[LDA] MgZn3Se4 (space group Amm2): volume = 23.9 Å³/atom
[r²SCAN] W2AlC (space group P63/mmc), -0.75% biaxial strain in the (10-10) plane: volume = 13.1 Å³/atom
[rVV10] SnSe (space group I4/m, #87): volume = 33.9 Å³/atom; vs experiment: SnSe (Fm-3m): volume = 27.27 Å³/atom (diffraction)
[HSE12s+SOC] NiRhAl2 (space group R3m): volume = 13.5 Å³/atom
[HSE06+D3] S (space group Cmcm, #63): volume = 25.8 Å³/atom; vs experiment: S (Fddd): volume = 26.15 Å³/atom (293 K, diffraction)
[r²SCAN] SrMgCu2 (space group R-3m, #166): volume = 22.9 Å³/atom
[GGA-PBEsol] chalcopyrite AgInSe2: volume = 27.3 Å³/atom; vs experiment: volume = 27.27 Å³/atom (diffraction)
[r2SCAN+D3(BJ)-ATM+SOC] Zr2Ge (space group P4/nmm): volume = 19.9 Å³/atom